| formula | space group | case | method | remark | highest-frequency Γ mode without LO–TO splitting [cm⁻¹] | expt. |
|---|---|---|---|---|---|---|
| MgNb₂Ru₃ | P4/mmm, tetragonal | - | PBEsol | without LO-TO splitting | 339 | - |
| NbWS₂Te₂ | P3m1, trigonal | - | rVV10 | without LO-TO splitting | 354 | - |
| Li₂BaO₂ | P3̄m1, trigonal | - | PBEsol | without LO-TO splitting | 557 | - |
| metacinnabar (HgS) | - | - | PET-OMAD-S+D3(BJ) (machine-learned potential) | without LO-TO splitting | 183 | HgS (F-43m): highest zone-centre phonon 177 cm⁻¹ (film, optical spectra) |
| wurtz-stannite Ag₂CdSiS₄ | - | (010)-plane biaxial strain: +1.6%, cell clamped out of plane | r2SCAN | without LO-TO splitting | 505 | - |
| Nb₂Ru₄Mo₃ | P3̄m1, trigonal | - | PET-OMAD-S (machine-learned potential) | without LO-TO splitting | 233 | - |
| CuIn₂SnBi | P3m1, trigonal | with the lattice vectors of AuIn₂SnBi | MACE-MPA-0 (machine-learned potential) | without LO-TO splitting | 112 | - |
| CaTe | P6₃/mmc, hexagonal | 1.5 GPa, wurtzite starting geometry | PBEsol | without LO-TO splitting | 195 | - |
| NaNbO₂ | P6₃/mmc, hexagonal | - | PBEsol | without LO-TO splitting | 684 | - |
| MgAg2SiTe4 | I-42m | - | SG4 | without LO-TO splitting | 352 | - |
| ordered Cd₀.₅Hg₀.₅Se | P4̄m2, tetragonal | under 8 GPa | r2SCAN | without LO-TO splitting | 222 | - |
| ordered Zn₀.₄Cd₀.₆S₀.₂Se₀.₈ | Imm2, orthorhombic | - | PET-OMAD-S+D3(BJ) (machine-learned potential) | without LO-TO splitting | 299 | - |